Calculated properties

Q: What does DFT (PBE) give for TiVCu3In3 (P4mm) (remark: doubtful: it includes the strain energy of another functional's geometry)?
A: The formation enthalpy is 0.11 eV atom⁻¹.

Q: What does HSE06@PBE give for trigonal PbSbAsO₆ (P3̄1c, trigonal) ((0001) plane strained biaxially by +1.2%)?
A: The calculated VBM–CBM gap is 2.99 eV.

Task: estimate the r2SCAN meta-GGA result for alpha-PbO2-type SnO₂ (at 6 GPa) (remark: doubtful).
Answer: hole effective mass (harmonic mean over directions) 1.621 m₀

Q: What does PBE0@PBE give for thortveitite-type Y₂Si₂O₇?
A: The calculated VBM–CBM gap is 7.36 eV.

Q: What does PET-OMat-S (machine-learned potential) give for orthorhombic ordered Si₀.₅Ge₀.₅ (Pmma, orthorhombic)?
A: The VRH shear modulus G is 52.19 GPa, the VRH-averaged elastic modulus E is 126.2 GPa, the VRH Poisson's ratio is 0.209, the hardness (Vickers, empirical estimate) is 7.881 GPa, the polycrystalline longitudinal sound velocity is 6.099 km/s and the polycrystalline transverse sound velocity is 3.701 km/s.

Task: estimate the PBE+U result for brownmillerite Sr₂MnAlO₅.
Answer: net magnetization 0.44 μB per atom

Task: estimate the MS2 result for cubic NiIr (Fd3̄m, cubic).
Answer: spin polarization near EF -13.14 % and maximum site-projected spin moment 0.846 Bohr magnetons

Task: estimate the DFT (PBEsol) result for rhombohedral ordered Sn₀.₁₂₅Ge₀.₈₇₅ (R3m, rhombohedral) ((0001) plane strained biaxially by +1.5%).
Answer: a-axis lattice constant 4.152 Å, c 39.89 Å, calculated density 5.244 g/cc, average nearest-neighbor distance ⟨dNN⟩ 2.484 Å, minimum first-shell coordination distance d_min of Sn 2.588 Å and maximum first-shell Sn–neighbour separation r_max 2.645 Å

Q: What does SevenNet-0 (machine-learned potential) give for 10H-ZnS (-1.2% uniaxial deformation along [0001])?
A: The volume per atom is 20.1 Å³ per atom.
In experiments on unstrained ZnS (10-layer polytype, P63mc), the volume is 19.76 Å³/atom (diffraction).

Q: What does rigid-ion Morse (force field) give for Sr2TiSnO6 (I4/m) (+0.75% uniaxial strain along [001])?
A: The volume per atom is 12.8 Å³ per atom.

Q: What does PET-OMAD-S+D3(BJ) (machine-learned potential) give for monoclinic TaNbO₅ (P2/m, monoclinic) (-1.5% (010) biaxial strain, out-of-plane dimension fixed)?
A: The E_strain is 9.417 meV atom⁻¹ and the half-trace of the in-plane stress tensor (compression negative) is -8.758 GPa.

Task: estimate the DFT-LDA result for trigonal ordered MoS₀.₂₅Se₁.₂₅Te₀.₅ (P3m1, trigonal) (+1.6% (0001) biaxial strain, out-of-plane dimension fixed).
Answer: calculated direct band gap 0.909 eV

Q: What does DFT-LDA give for GaAl2P3 (I-4m2)?
A: The volume per atom is 20.1 Å³ per atom.

Q: What does MACE-MPA-0 (machine-learned potential) give for rhombohedral Ge₃As₅ (R3m, rhombohedral) (at 1 GPa)?
A: The volume per atom is 21.8 Å³ per atom.

Task: estimate the DFT (PBEsol) result for rhombohedral NiAg (R3̄m, rhombohedral).
Answer: net magnetization 0.14 μB per atom

Task: estimate the MACE-MPA-0 (machine-learned potential) result for tetragonal La₃TiAl₂O₉ (P4/mmm, tetragonal).
Answer: volume per atom 11.5 Å³ per atom

Task: estimate the r²SCAN+D3(BJ)-ATM result for cubic KF (Fm3̄m, cubic) (+1% uniaxial deformation along [001]) (remark: doubtful).
Answer: hole effective mass (harmonic mean over directions) 2.861 m₀

Q: What does rev-vdW-DF2 give for monoclinic ordered WS₀.₂₅Se₁.₅Te₀.₂₅ (Cm, monoclinic) ((100) plane strained biaxially by -0.75%)?
A: The hole effective mass (harmonic mean over directions) is 1.062 m₀, the E_strain is 1.695 meV atom⁻¹ and the half-trace of the in-plane stress tensor (compression negative) is -1.678 GPa.

Task: estimate the SCAN result for rhombohedral AlBiO3 (R3c).
Answer: electron band mass 0.40 m₀

Task: estimate the DFT (PBEsol) result for rhombohedral Hf₃Sn₃N₈ (R3̄m, rhombohedral).
Answer: volume per atom 13.1 Å³ per atom

Q: What does DFT (PBEsol) give for monoclinic SnCd₃Zn₄O₈ (Cm, monoclinic)?
A: The hole effective mass (harmonic mean over directions) is 0.993 m₀.

Task: estimate the optB88-vdW result for In2Al2NAs3 (Pm).
Answer: density of states within about 0.2 eV of the Fermi energy 0.083 states/eV per atom

Task: estimate the DFT (PBE) result for hexagonal Mo₂N (P6₃/mmc, hexagonal).
Answer: volume per atom 12.1 Å³ per atom
When Mo2N (I41/amd) is measured, the volume is 11.76 Å³/atom (diffraction).

Task: estimate the DFT (PBE) result for monoclinic MnZnSb₂O₇ (C2, monoclinic) (+0.8% uniaxial deformation along [010]).
Answer: maximum site-projected spin moment 4.420 Bohr magnetons, E_strain 0.057 meV atom⁻¹ and applied uniaxial stress (σ > 0 for tension) 0.280 GPa

Q: What does SevenNet-0 (machine-learned potential) give for rhombohedral Al₇PAs₆ (R3m, rhombohedral)?
A: The elastic stiffness c44 is 32.00 GPa.

Task: estimate the DFT (PBE) result for TaNb2N3 (Amm2).
Answer: a-axis lattice constant 5.584 Å, lattice parameter b 2.976 Å, c 15.48 Å, calculated density 10.55 g/cc and average nearest-neighbor distance ⟨dNN⟩ 2.208 Å

Task: estimate the r2SCAN meta-GGA result for orthorhombic CdMnHf₂O₆ (Pmc2₁, orthorhombic).
Answer: net magnetization 0.00 μB per atom

Task: estimate the DFT (PBEsol) result for a freestanding sheet of Mo₃S₅Te (remark: doubtful).
Answer: ionization potential (IP) 5.27 eV

Task: estimate the r2SCAN meta-GGA result for tetragonal Li₅ZrNAs₂ (P4/mmm, tetragonal).
Answer: calculated density 3.507 g/cc, average nearest-neighbor distance ⟨dNN⟩ 2.251 Å, a-axis lattice constant 5.655 Å, c 4.290 Å and average of the 2 shortest interatomic distances from the Zr site 2.145 Å

Q: What does PET-OMAD-S (machine-learned potential) give for wurtzite GaP (under uniaxial strain of +2.4% in the [112̄0] direction, other dimensions fixed)?
A: The E_strain is 4.895 meV atom⁻¹ and the applied uniaxial stress (σ > 0 for tension) is 3.206 GPa.

Task: estimate the HSE06@PBE result for ReAg2Cl6 (R-3) (-2.4% biaxial strain in the (0001) plane).
Answer: calculated VBM–CBM gap 2.22 eV

Task: estimate the optB88-vdW result for a freestanding sheet of Sb₂S₃ (biaxial in-plane strain ε = -0.75%).
Answer: hole effective mass (harmonic mean over directions) 1.516 m₀